Simulation summary

## Hf2GeN4 (space group #62)
DFT (r2SCAN) results
formation energy per atom: -1.2 eV per atom

## CoPtSi (space group #62)
DFT (r2SCAN) results
site magnetic moment (max.): 0.77 μ_B
magnetisation μ_0M: 0.22 T
abs((N_↑ − N_↓)/(N_↑ + N_↓)) at E_F: 44 %
E(lowest non-FM order) − E(FM): 9 meV per magnetic atom

## Mn2O3 (space group #148)
r2SCAN+U results
B_0: 176 GPa
measured: Mn2O3 (Ia-3): bulk modulus 169.1 GPa (powder, synchrotron X-ray diffraction in a diamond anvil cell)

## MnRhZrO5 (space group #14)
r2SCAN+U results
theoretical density: 6.21 g/cm3
energy above the convex hull of competing phases: 51 meV per atom

## Ru5B2 (space group P63/mmc)
DFT (r2SCAN) results
theoretical density: 10.65 g/cm3
energy above the convex hull of competing phases: 321 meV per atom
cohesive energy: 6.15 eV per atom
DOS at E_F: 1.01 per eV per atom

## Ag2MgO2 (space group #2)
DFT (r2SCAN) results
formation energy per atom: -1.2 eV per atom

## Fe3Ga (space group Pm-3n)
DFT (r2SCAN) results
volume per atom: 12 Å³ per atom
measured: Fe3Ga (Pm-3m): volume 12.67 Å³/atom (diffraction)

## MgNiGe3As4 (space group P1)
r2SCAN+rVV10 results
formation energy per atom: -0.1 eV per atom